compound & symmetry & system & functional & remark & result & experimental value \\
\hline
Al$_{3}$YB$_{4}$O$_{12}$ & R32, no. 155 & external pressure of 16 GPa & evGW@r²SCAN & - & calculated direct band gap 9.511 eV & Al3YB4O12 (R32) at ambient pressure: optical gap 7.5 eV (ultraviolet transmission cutoff) \\
Cs2RbKCd4Sb4 & C2/m & at 6 GPa & HSE06 & doubtful: the cell's symmetry or starting geometry may have kept it from a lower structure & calculated direct band gap 0.740 eV & - \\
C$_{5}$H$_{5}$NTe$_{3}$ & P$\bar{1}$, no. 2 & (001) in-plane biaxial strain of +2.4%, no out-of-plane cell relaxation & HSE06+D3(BJ) & - & calculated direct band gap 1.058 eV & - \\
Mo$_{3}$S$_{4}$Se$_{2}$ & Cm, no. 8 & - & HSE06+D3 & - & calculated direct band gap 1.915 eV & - \\
orthorhombic tridymite (SiO2) & C2221 & -1% uniaxial strain along [100] & HSE06 & - & calculated direct band gap 7.434 eV & unstrained SiO2 (P42/mnm): optical gap 8.75 eV (single crystal, 290 K, optical absorption threshold) \\
AlGa4NP4 & R3m & -1.5% biaxial strain in the (0001) plane & r²SCAN+D4 & - & calculated direct band gap 0.484 eV & - \\
Pb5ZnS3Te3 & P3m1 & - & HSE06 & - & calculated direct band gap 1.357 eV; median optical transition energy E$_{med}$ 3.111 eV & - \\
TiS$_{3}$ & P2$_{1}$/m, no. 11 & +3% [010]/[001] shear strain & HSE06+D3 & - & calculated direct band gap 1.076 eV; orientationally averaged effective hole mass (harmonic average) 0.633 m0; strain energy 0.635 meV atom⁻¹; τ 0.373 GPa & unstrained TiS3 (P21/m): band gap 1.3 eV, hole mass 0.37 m_e (along a, nano-ARPES) \\